Calculated properties

DFT-PBE predicts that gallium replacing carbon (Ga_C) in CsCNS (space group No. 62) (site fraction 1/8) has a net μ_spin per cell of 1 μ_B and a maximum site-projected spin moment of 0.544 μ_B.
PET-MAD-S 1.6 (machine-learned potential) predicts that the (100) surface plane of LiAg3Cl4 (space group No. 12) (12.8-Å-thick slab) has a surface energy of 0.4 J/m².
PET-OMat-S (machine-learned potential) gives Te substituting for Se (site 5 of 5) in Cd4Hg2SSe5 (space group P3m1) (1 in 15) a substitution energy E_sub of 0.3 eV.
DFT (r2SCAN) predicts that the (11-20) surface plane of AgCoO2 (space group No. 166) (5.7-Å-thick slab) has a theoretical minimum direct band gap of 0.657 eV.
LAK gives a neutral copper vacancy defect (Vac_Cu) (9-fold site) in Hf3Cu4Ge2 (space group No. 189) (27-atom supercell) a N(E) within ~0.4 eV of EF of 0.318 states/eV per atom.
DFT (r2SCAN) predicts that Zr5CN4 (space group C2/m) has a N(E) within ~0.4 eV of EF of 0.284 states/eV per atom.
DFT-PBE predicts that Ta2VC3 (space group No. 71) has an E_form of -0.6 eV per atom.
r²SCAN+rVV10 gives a (10-10)-oriented film of AlAs (≈14 Å thick, As → P substitution at the outermost As sites) an ionization potential (IP) of 5.7 eV.
PBE+D3(BJ) predicts that a two-dimensional crystal of MgSn2O3 (space group No. 36) (1 layer thick) has a mean nearest-neighbour (NN) spacing of 2.060 Å, a thickness between the outermost atoms of 7.541 Å, an a-axis length of 3.343 Å and a length of lattice vector b of 5.832 Å.
SevenNet-l3i5+D3(BJ) (machine-learned potential) predicts that SiO2 (space group No. 33) has an average volume per atom of 14 Å³ per atom. As measured, SiO2 (P3221) has a volume of 12.58 Å³/atom (298 K, diffraction).
DFT-PBEsol predicts that the (101) surface plane of Cu2TlSe2 (space group No. 139) (3.7-Å-thick slab) (remark: doubtful) has a N(E) within ~0.2 eV of EF of 0.227 states/eV per atom.
LAK predicts that Se substituting for Br in Be2YN2Br (space group P-6m2) (1 in 4) (remark: doubtful: it includes the strain energy of another functional's geometry) has a substitution energy E_sub of 1.3 eV.
DFT-PBE predicts that FeBC (space group P63mc) has a N(E) within ~0.2 eV of EF of 0.407 states/eV per atom, a spin polarisation of the electronic states near the Fermi level of -25.81 % and a maximum site-projected spin moment of 2.552 μ_B.
DFT (LDA) predicts that a sheet of Sc2F3Br3 (space group R3) (1 layer) has a theoretical minimum direct band gap of 3.060 eV.
DFT-PBEsol predicts that the (001) surface plane of TiRuGe (space group No. 129) (6.1-Å-thick slab) has a workfunction of 3.8 eV.
HSE06@PBE gives the (101) surface plane of NaGaTe2 (space group No. 140) (15.5-Å-thick slab) an electron affinity (EA) of 4.0 eV.
DFT-PBEsol predicts that the (10-10) surface plane of InBi (space group No. 194) (3.6-Å-thick slab) has a surface energy of 0.4 J/m².
MACE-MPA-0 (machine-learned potential) gives Mg2SnPBr3 (space group No. 123) a compression modulus of 35 GPa.
DFT (r2SCAN) predicts that a (11-20) film of TaN (about 7 Å thick, with W for the outermost Ta) has a N(E) within ~0.2 eV of EF of 0.464 states/eV per atom.
DFT (r2SCAN) gives pyrochlore La2Ti2O7 (space group Fd-3m) a theoretical max. energy gap near EF of 3.327 eV and a theoretical E_gap (HOMO-LUMO) of 3.327 eV. Measurements on La2Ti2O7 (P21) find an optical gap of 4.0 eV.
DFT-PBE gives a (111)-oriented film of Mg3Sc (film thickness ~8 Å) a N(E) within ~0.2 eV of EF of 1.000 states/eV per atom.
WC predicts that the (010) surface plane of NiP (space group No. 61) (6.9-Å-thick slab) has a N(E) within ~0.4 eV of EF of 0.471 states/eV per atom.
PET-OMat-S (machine-learned potential) predicts that Al5In3Ga4As12 (space group No. 1) has an E_form of -0.4 eV per atom.
DFT-PBEsol gives antimony replacing tin (Sb_Sn) in ordered MgSn0.5Ge0.5O3 (space group No. 146) (site fraction 1/4) (remark: doubtful: it includes the strain energy of another functional's geometry) a substitution energy E_sub of 1.8 eV.